DFT results

## Al₂GaN₃ (space group Cc)
GW (G0W0 from r²SCAN) results
calculated E_g: 5.20 eV
observed: Al2GaN3 (alloy, P63mc): band gap 4.87 eV (film, optical transmittance and reflectance)

## NiCaSi₂O₆ (space group C2/c)
r²SCAN+U results
ΔH_f: -2.88 eV atom⁻¹

## HfRuB4 (space group Cmmm)
DFT (r2SCAN) results
color coordinate L*: 75
color coordinate a*: 1
b*: 1
metric chroma C*_ab: 1

## Y4ZrSb5 (space group I4/mmm)
r²SCAN+rVV10 results
antimony 5p band centre (filled states only, Fermi level at zero): -2.73 eV

## CsCl-type HgLa
DFT (r2SCAN) results
J_s: 0.075 T
P(E_F): 41 %

## CsTmZnS3 (space group Cmcm)
r²SCAN+rVV10 results
Cs-site V_zz: 7.44 ×10²¹ V/m²
asymmetry parameter of the electric field gradient at Cs: 0.40
unsigned quadrupole coupling constant (QCC) of Cs: 0.617 MHz
highest Cs NQR frequency: 0.130 MHz
Zn-site V_zz: -4.54 ×10²¹ V/m²
asymmetry parameter of the electric field gradient at Zn: 0.04

## Al₄CuPt₃Ca₂ (space group P4̄m2)
DFT (r2SCAN) results
N(E_F) with SOC: 0.47 per eV per atom
E_coh (SOC): 4.69 eV atom⁻¹

## Bi₆GaIn₈ (space group R3̄)
r²SCAN+rVV10 results
bulk resistivity times mean free path along the axis where the product is largest: 29.5 ×10⁻¹⁶ Ω m²

## TcK₂F₆ (space group P3̄m1)
DFT (r2SCAN) results
ΔH_f: -2.86 eV atom⁻¹

## Li₂AlO₄B (space group P2₁/c)
DFT (r2SCAN) results
energy separation ΔE to the next valence band: 0.00 eV

## EuCO3 (space group Pnma)
r²SCAN shifted to the HSE06 gap results
calculated absorption onset relative to the band gap: 0.09 eV
threshold energy for direct absorption of 10 per micrometer: 3.32 eV
absorption coefficient at 589 nm from direct transitions: 0.00 per μm
maximum theoretical PV efficiency for a 0.5-micrometer-thick absorber (direct absorption only): 9.5 %

## In₂Ca₂S₅ (space group P3̄m1)
r²SCAN+rVV10 shifted to the HSE06 gap results
index of refraction at 589 nm for light polarized perpendicular to the c-axis: 2.34
real part of the refractive index for E ∥ c at 589 nm: 2.53

## Tl2SrTe2 (space group R-3m)
r²SCAN+rVV10 results
average QTAIM charge of Tl: 0.37 e
average QTAIM charge of Sr: 1.47 e
average QTAIM charge of Te: -1.11 e

## C₈H₁₅N₃O₃S (space group P1̄)
r²SCAN+rVV10 results
per-atom electron population of the occupied N(2p) states: 3.1
N 2p-band center vs. VBM (occupied states): -6.91 eV
per-atom electron population of the occupied S(3p) states: 3.8
S 3p-band center vs. VBM (occupied states): -3.90 eV

## C11H14CuN4O7 (space group P-1)
hybrid DFT (HSE06) results
calculated E_g: 3.68 eV

## CrScSr₃O₆ (space group R3̄c)
r²SCAN+U results
electron mass m* in the basal (ab) plane: 3.1 m_e
electron m* (∥ c): 1.6 m_e